{"compound": "SnGeSe₂", "space_group": "Pmc2₁, no. 26", "system": "2D sheet, 2 layers", "method": "r2SCAN+rVV10", "remark": "doubtful", "CBM depth below vacuum [eV]": 4.0}
{"compound": "TiCrN₂", "space_group": "P4/mmm, no. 123", "system": "(110) face, 8.3 Å film", "method": "GGA-PBE", "total magnetic moment per atom [μB/atom]": 0.7}
{"compound": "CaMg₂", "space_group": "P6₃/mmc, no. 194", "method": "r²SCAN", "a-axis lattice constant [Å]": 6.274, "c [Å]": 9.952, "measured": "a = 6.22, c = 10.1 Å (MgZn2 type (C14))"}
{"compound": "cristobalite-type BPO4", "space_group": "I-4", "system": "Cd substituting for B, 1 in 5", "method": "r²SCAN", "substitution energy [eV]": 6.1}
{"compound": "hcp Ir", "space_group": "P6₃/mmc, no. 194", "system": "(0001) face, 15.6 Å film", "method": "GGA-PBE", "average nearest-neighbor distance [Å]": 2.706, "film thickness measured between the outermost atomic centers [Å]": 13.21, "minimum nearest-neighbour distance [Å]": 2.695}
{"compound": "HfTaN₂", "space_group": "P-6m2, no. 187", "system": "P(N) defect, 1 in 18", "method": "PET-MAD-S 1.6 (machine-learned potential)", "substitution energy [eV]": 3.7}
{"compound": "RhPd", "space_group": "R-3m, no. 166", "system": "(10-11) face, 7.0 Å film", "method": "GGA-PBEsol", "surface energy per unit area [J m⁻²]": 2.2}
{"compound": "Al₂NP", "space_group": "R3m, no. 160", "system": "(11-20) face, 7.0 Å film", "method": "HSE", "CBM depth below vacuum [eV]": 3.6}
{"compound": "ScSbGa2YN5", "space_group": "Imm2", "method": "GGA-PBE", "remark": "doubtful: it includes the strain energy of another functional's geometry", "formation energy referenced to the I-4m2 phases of Sc₂Ga₂YN₅ and Sb₂Ga₂YN₅ [meV atom⁻¹]": 4.399}
{"compound": "InGaPSb", "space_group": "P3m1, no. 156", "system": "under +2% of biaxial strain in the (0001) plane (on the ordered crystal's own axes)", "method": "GGA-PBE", "N(E) within ~0.4 eV of EF [states/eV per atom]": 0.162}
{"compound": "anatase HfO₂", "system": "(100) face, 4.0 Å film", "method": "GGA-PBE", "theoretical Eg^dir [eV]": 4.425, "measured": "bulk HfO2 (monoclinic, P21/c): smallest direct gap = 5.61 eV (powder, 300 K, diffuse reflectance)"}
{"compound": "bcc In", "method": "PET-OMat-S (machine-learned potential)", "mean atomic volume [Å³/atom]": 28, "measured": "In (I4/mmm): volume = 26.14 Å³/atom (diffraction)"}
{"compound": "Ga₄AlP₅", "space_group": "Imm2, no. 44", "system": "(100) face, 3.9 Å film", "method": "GGA-PBE", "CBM depth below vacuum [eV]": 3.7}
{"compound": "W₄CrMoN₆", "space_group": "P1, no. 1", "method": "GGA-PBE", "total magnetic moment per atom [μB/atom]": 0.2}
{"compound": "KScBr₄", "space_group": "Cmmm, no. 65", "method": "GGA-PBEsol", "remark": "without LO-TO splitting", "maximum zone-center phonon frequency (no LO-TO splitting) [cm⁻¹]": 284}
{"compound": "In₃GaC₆N₁₂", "space_group": "R3, no. 146", "method": "HSE06@PBE", "theoretical E_gap [eV]": 3.2}